First-principles data

PrAg7O12 (Im-3)
functional: DFT-HSE06
remark: 4f levels left out
calculated band gap: 0.00 eV

Hf1 Pd2 Se6 (C2/m), (010) in-plane biaxial strain of +2%, no out-of-plane cell relaxation
functional: HISS
calculated band gap: 0.65 eV

Ag1 In2 Li1 Se4 (Aem2)
functional: sX-LDA
calculated band gap: 0.46 eV

Ag2 Hg1 S1 Si1 Te3 (Cm)
functional: DFT-HSE06
calculated band gap: 1.12 eV

Cs2 Hg2 Te3 (C2/m), [100]–[010] shear strain: +3%
functional: DFT-HSE06
calculated band gap: 0.87 eV

Nb1 Rh3 (P63/mmc)
functional: DFT-HSE06
calculated band gap: 0.00 eV

Au1 Cl3 (P21/c)
functional: evGW0@r2SCAN
calculated band gap: 3.54 eV

Cu2 O7 P2 (P21/c)
functional: DFT-HSE06
calculated band gap: 3.52 eV

Ag3AsO4 (P-43n), -3% biaxial strain in the (001) plane, other dimensions held
functional: DFT-HSE06
remark: doubtful
calculated band gap: 1.11 eV
observed: unstrained Ag3AsO4 (P-43n): band gap = 1.6 eV (powder)

ordered Sc0.25Al0.75N (R3m)
functional: DD-r2SCANH
calculated band gap: 4.83 eV

ordered Sn0.2Ge0.4Si0.4 (Imm2), +3% uniaxial deformation along [100]
functional: MS0
calculated band gap: 0.23 eV

Mo4 Nb2 W1 (Fmm2), at 4 GPa
functional: DFT-PBEsol
calculated band gap: 0.00 eV

Sc3Sn3Si2 (P-62m), +5.4% shear strain between [1-100] and [11-20]
functional: DFT (LDA)
calculated band gap: 0.00 eV

As1 B2 In2 P1 Sb2 (Amm2)
functional: MS1
calculated band gap: 0.00 eV

S2 Sc2 Se1 (R-3m)
functional: HSE06+D3(BJ)
calculated band gap: 2.55 eV

Co2 Fe3 Ni7 (C2)
functional: DFT-HSE06
calculated band gap: 0.00 eV

Ag2 As2 Ba1 Mg1 O8 (P-3), at the lattice parameters of BaMgAg2V2O8
functional: DFT-HSE06
calculated band gap: 3.60 eV

Al2 Ir2 Mn1 Nb2 Ni1 (P-4m2)
functional: DFT (LDA)
calculated band gap: 0.00 eV

TiMoNi4Ag2 (P-4m2)
functional: DFT-HSE06
calculated band gap: 0.00 eV

anatase TiO2 (I41/amd), -1.5% uniaxial strain along [100]
functional: optB88-vdW
calculated band gap: 2.08 eV
observed: unstrained TiO2 (anatase, I41/amd): band gap = 3.2 eV

Pd1 Te2 (P-3m1)
functional: DFT-HSE06
calculated band gap: 0.00 eV
observed: band gap = 0 eV (a metal, no gap)

Be2 S3 Te2 Zn3 (R3m), [0001]–[1-100] shear strain: +1.8%
functional: r2SCAN+SOC
calculated band gap: 0.78 eV

bct-BN
functional: rMGGAC
calculated band gap: 5.61 eV
observed: BN (phase not stated): band gap = 6.4 eV (300 K, indirect)

Pd3 Zr1 (Pm-3m)
functional: SCAN
calculated band gap: 0.00 eV